{"formula": "MgHfTiO5", "sg": "Cmc2_1", "case": "+2.4% biaxial strain parallel to (001), zero out-of-plane strain", "xc": "optB88-vdW", "calculated smallest direct gap [eV]": 3.222}
{"formula": "InSb", "sg": "Pmna", "case": "uniaxial strain ∥ [001]: +3%", "xc": "PET-MAD-S 1.6 (machine-learned potential)", "V/N [Å³/atom]": 28.2, "experiment": "unstrained InSb (F-43m): volume 33.85 Å³/atom (diffraction)"}
{"formula": "Cs2AuRhF6", "sg": "Fm-3m", "xc": "hybrid DFT (HSE06)", "V/N [Å³/atom]": 18.1}
{"formula": "B11 TiAg", "case": "uniaxial strain ∥ [110]: -0.8%", "xc": "rev-vdW-DF2", "remark": "doubtful", "Fermi velocity averaged over the Fermi surface [10⁵ m/s]": 3.259}
{"formula": "wurtzite InN", "case": "[1-100], [11-20] shear strain component = +3.38%", "xc": "GFN1-xTB (tight binding)", "total energy per atom referenced to zero strain [meV/atom]": 1.911, "stress in shear [GPa]": 1.038}
{"formula": "InNbO4", "sg": "P2/c", "xc": "DFT (r2SCAN)", "V/N [Å³/atom]": 12.1, "experiment": "volume 11.96 Å³/atom (diffraction)"}
{"formula": "RbKC2O2", "sg": "Cmcm", "case": "uniaxial strain ∥ [010]: +3%", "xc": "hybrid DFT (HSE06)", "calculated E_g [eV]": 3.32}
{"formula": "Cr7Al", "sg": "I4/mmm", "xc": "SevenNet-0 (machine-learned potential)", "Hill shear modulus [GPa]": 26.66, "modulus of elasticity (Hill average) [GPa]": 76.03, "C11 [GPa]": 245.3, "C12 [GPa]": 206.1, "C13 [GPa]": 142.2, "C33 [GPa]": 163.5}
{"formula": "FeNi3Si2", "sg": "P-6m2", "xc": "DFT (r2SCAN)", "N(E) within ~0.2 eV of E_F [states/eV per atom]": 0.483, "DOS spin polarization near E_F [%]": -5.39, "highest spin moment of any atom [μ_B]": 1.818}
{"formula": "SrTe3", "sg": "P-42_1m", "case": "at 0.5 GPa", "xc": "GAM", "calculated smallest direct gap [eV]": 0.977}
{"formula": "C11b NbSi2", "sg": "I4/mmm", "xc": "DFT (PBEsol)", "N(E) within ~0.2 eV of E_F [states/eV per atom]": 0.311, "Fermi velocity averaged over the Fermi surface [10⁵ m/s]": 6.792}
{"formula": "Hf2SnGeO8", "sg": "I-4m2", "case": "[110], [001] shear strain component = +2.25%", "xc": "DFT (r2SCAN)", "remark": "doubtful", "directionally averaged hole effective mass (harmonic mean) [m_e]": 1.560}